Simulation summary

compound & symmetry & case & functional & remark & result & experimental value \\
\hline
alpha-MoO$_3$ & Pnma & [010]–[100] shear strain: +1.8% & PBE0@PBE & - & theoretical bandgap energy 4.04 eV & unstrained MoO3 (orthorhombic alpha-MoO3, Pnma): band gap = 3.2 eV \\
intermetallic CuFe$_2$Co$_2$Ni$_7$ & P$\bar{4}$m2 & [110]–[001] shear strain: +3.38% & PW91 & - & total magnetic moment per atom 1.03 μB/atom & - \\
Rb$_2$MnTe$_2$ (rubidium manganese telluride) & Ibam & - & SevenNet-l3i5 (machine-learned potential) & - & mean atomic volume 41.1 Å³ per atom & volume = 39.08 Å³/atom (diffraction) \\
intermetallic MgPb & R$\bar{3}$m & - & PBE & doubtful & average v$_F$ 12.02 10⁵ m/s & - \\
Al3PAs2 & Imm2 & at 6 GPa & PBE & - & mean atomic volume 21.1 Å³ per atom & - \\
GaAlN2 & Cm & - & rSCAN & - & theoretical bandgap energy 3.54 eV & - \\
wurtzite SiGe & - & - & LDA & doubtful: it includes the strain energy of another functional's geometry & total energy with respect to the Cm structure 9.42 meV atom⁻¹ & - \\
Ga$_2$Al$_2$SnO$_8$ (gallium aluminum tin oxide) & C2/m & +3% [001] uniaxial strain & PBE & - & mean atomic volume 11.5 Å³ per atom & - \\
W2STe3 & P3m1 & - & MACE-MPA-0 (machine-learned potential) & doubtful: it includes the strain energy of another functional's geometry & formation energy -0.23 eV atom⁻¹ & - \\
CoCuTe$_4$ (cobalt copper telluride) & P2$_1$/c & - & PBE & doubtful: it includes the strain energy of another functional's geometry & formation energy -0.10 eV atom⁻¹ & - \\
Fe4C & Pm-3m & on the lattice of V4C & LDA (VWN) & - & electronic density of states near the Fermi level (within about 0.2 eV) 1.311 states/eV per atom; degree of spin polarisation around E$_F$ -35.46 %; largest single-site spin moment (m$_{max}$) 2.973 μB & - \\
ZrNCl & - & two-dimensional (2D) nanosheet, strained -2.4% along both in-plane axes & HSE06@PBE & - & ionization potential (IP) 6.96 eV & - \\